Formula; Symmetry; Case; Functional; Remark; Result; observed
Cd1 O6 Sn1 Te1; P312; at the lattice parameters of CdGeTeO₆; SevenNet-l3i5 (machine-learned potential); without LO-TO splitting; highest optical phonon frequency at Γ 684 cm⁻¹; -
MgAuAgIn; F-43m; -; MACE-MPA-0 (machine-learned potential); without LO-TO splitting; highest optical phonon frequency at Γ 185 cm⁻¹; -
YGaO2Te; P4mm; -; DFT (LDA); -; enthalpy of formation -2.3 eV per atom; -
MnIr8; I4/mmm; -; HSEsol; -; average volume per atom 14 Å³/atom; -
NbCoPd; Imm2; -; PBEsol+SOC; -; electronic density of states near the Fermi level (within about 0.4 eV) 0.910 states/eV per atom; -
MgCd2SSe2; Immm; -; DFT-r2SCAN; doubtful; m_e* 0.24 m_e; -
CaTe; P63/mmc; -; DFT-PBEsol; -; average volume per atom 39 Å³/atom; CaTe (Fm-3m): volume 31.93 Å³/atom (diffraction)
Rh2 Sb2 Sr1; P3₂21; -; PET-MAD-S 1.6 (machine-learned potential); -; "stiffness matrix element C11 84.06 GPa; stiffness matrix element C12 78.25 GPa; stiffness matrix element C13 59.71 GPa; stiffness matrix element C33 105.9 GPa; stiffness matrix element C44 8.86 GPa"; -